First-principles data

Nb2Te3 (010) surface in P2_1/m, No. 11, 5.4 Å thick layer by DFT-PBEsol -> E_vac − E_VBM 4.8 eV
CaCoF4 (101) surface in I4_1/a, No. 88, 9.4 Å thick layer by DFT-HSE06 -> E_vac − E_VBM 6.3 eV
Ba2IP (11-20) surface in R-3m, No. 166, 4.7 Å thick layer by HSE12+SOC -> E_vac − E_VBM 3.6 eV
CaCl2O2Pb2 in C2/m, No. 12, atomically thin sheet, 1 layer thick by r2SCAN+rVV10 -> E_vac − E_VBM 6.4 eV
Hf4PtS10 in C2/m, sheet, 2 layers by r2SCAN+D3(BJ) -> E_vac − E_VBM 6.6 eV
Na3ScBr6 in P-31c, (0001) surface, 6.5 Å film by HSE12 -> E_vac − E_VBM 7.5 eV
CrInS3 in Cmc2_1, No. 36, atomically thin sheet, 2 monolayers by DFT-r2SCAN -> E_vac − E_VBM 6.4 eV
BaO6RuV (11-20) surface in P312, No. 149, 10.2 Å thick layer by DFT-PBEsol (remark: not the ground state) -> E_vac − E_VBM 5.4 eV
CdS in R3m, (11-20) surface, 8.2 Å film by MS2 -> E_vac − E_VBM 6.2 eV; vs expt.: CdS (P63mc): ionisation energy 7.21 eV
Cd2Hg2ZnS5 in I-4m2, (100) surface, 4.0 Å film by HSEsol -> E_vac − E_VBM 6.3 eV
BrCdF2Tl in P4mm, No. 99, atomically thin sheet, 1 layer thick by DFT-HSE06 (remark: doubtful) -> E_vac − E_VBM 3.2 eV
Br2CuLi4N (100) surface in Immm, No. 71, 3.6 Å thick layer by r2SCAN+D4 -> E_vac − E_VBM 4.6 eV
Cl2PtS2 in C2/m, No. 12, atomically thin sheet, 4 monolayers by DFT (LDA) -> E_vac − E_VBM 6.9 eV
BeCsF3 (001) surface in P2_12_12_1, No. 19, 12.9 Å thick layer by r2SCAN-L -> E_vac − E_VBM 7.1 eV
BiGaSnTe in R3m, No. 160, atomically thin sheet, 2 monolayers by DFT-r2SCAN (remark: doubtful) -> E_vac − E_VBM 4.0 eV
KRhSe2 (10-10) surface in P-3m1, No. 164, 13.2 Å thick layer by DFT-PBEsol -> E_vac − E_VBM 3.8 eV
rutile MgF2 in P42/mnm, (001) surface, 13.8 Å film by r2SCAN+D4 -> E_vac − E_VBM 8.2 eV
BaGaSb3Sn (010) surface in P2_1/m, No. 11, 9.0 Å thick layer by TASK -> E_vac − E_VBM 3.8 eV
Al2GaInO6 (001) surface in C2/c, No. 15, 7.8 Å thick layer by HSE12s+SOC -> E_vac − E_VBM 7.9 eV
Pb4CdS5 in I4/m, (001) surface, 5.9 Å film by r2SCAN+rVV10 -> E_vac − E_VBM 4.8 eV
CsK2Br3 in Immm, (010) surface, 6.9 Å film by HISS -> E_vac − E_VBM 7.0 eV
BSe in R3m, No. 160, atomically thin sheet, 2 monolayers by DFT-r2SCAN -> E_vac − E_VBM 5.6 eV
Ca3TaN3 in Cmcm, (001) surface, 12.7 Å film by DFT-PBEsol -> E_vac − E_VBM 3.2 eV
ZrSe2 in P63mc, sheet, 4 layers by DFT (LDA) (remark: doubtful) -> E_vac − E_VBM 5.7 eV; vs expt.: ZrSe2 (P-3m1): ionisation energy 6.12 eV (single crystal, (001) face, photoemission)